{"formula": "Hf3Au2", "sg": "I4/mmm", "xc": "WC", "remark": "without LO-TO splitting", "top zone-centre optical mode [cm-1]": 157}
{"formula": "ZnNi2AuN", "sg": "#123", "case": "lattice parameters set to MgNi2AuN values", "xc": "PET-OMat-S (machine-learned potential)", "remark": "without LO-TO splitting", "top zone-centre optical mode [cm-1]": 511}
{"formula": "PtAlSi", "sg": "#216", "xc": "HSE06", "remark": "without LO-TO splitting", "top zone-centre optical mode [cm-1]": 295}
{"formula": "Ca3STe2", "sg": "#139", "xc": "r²SCAN", "remark": "without LO-TO splitting", "top zone-centre optical mode [cm-1]": 251}
{"formula": "Y3CoNi2", "sg": "#123", "xc": "r²SCAN", "remark": "without LO-TO splitting", "top zone-centre optical mode [cm-1]": 188}
{"formula": "Ta2TiSiC4", "sg": "#156", "xc": "r²SCAN", "remark": "without LO-TO splitting", "top zone-centre optical mode [cm-1]": 727}
{"formula": "tetragonal VIr", "case": "under biaxial strain of -0.5% in the (100) plane", "xc": "r²SCAN", "remark": "without LO-TO splitting", "top zone-centre optical mode [cm-1]": 249}
{"formula": "TeO2 (tellurium dioxide)", "sg": "#43", "xc": "PET-OMAD-S (machine-learned potential)", "remark": "without LO-TO splitting", "top zone-centre optical mode [cm-1]": 670, "experimental value": "TeO2 (P41212): highest zone-centre phonon = 786 cm⁻¹ (at 85 K, by Raman scattering, on a single crystal)"}
{"formula": "Mo2Al3", "sg": "C2/m", "xc": "PBEsol", "remark": "without LO-TO splitting", "top zone-centre optical mode [cm-1]": 374}
{"formula": "InAl3As4", "sg": "#156", "xc": "rev-vdW-DF2", "remark": "without LO-TO splitting", "top zone-centre optical mode [cm-1]": 365}
{"formula": "Mg2SeTe", "sg": "I-42d", "case": "at 4.5 GPa", "xc": "r²SCAN", "remark": "without LO-TO splitting", "top zone-centre optical mode [cm-1]": 337}
{"formula": "In3AlP3As", "sg": "#8", "xc": "r²SCAN", "remark": "without LO-TO splitting", "top zone-centre optical mode [cm-1]": 412}
{"formula": "InCrO2", "sg": "#166", "case": "biaxially strained by +1.5% in the (11-20) plane, cell otherwise fixed", "xc": "MACE-MPA-0 (machine-learned potential)", "remark": "without LO-TO splitting", "top zone-centre optical mode [cm-1]": 550}
{"formula": "Ba2GaAl", "sg": "#160", "case": "under biaxial strain of +3% in the (0001) plane", "xc": "PET-OMat-S (machine-learned potential)", "remark": "without LO-TO splitting", "top zone-centre optical mode [cm-1]": 234}
{"formula": "Ta2Cu", "sg": "I4/mmm", "case": "on the lattice of Ta2Pt", "xc": "PBEsol", "remark": "without LO-TO splitting", "top zone-centre optical mode [cm-1]": 180}
{"formula": "Fe5NiGa2", "sg": "#139", "case": "under biaxial strain of -3% in the (100) plane", "xc": "PBEsol", "remark": "without LO-TO splitting", "top zone-centre optical mode [cm-1]": 353}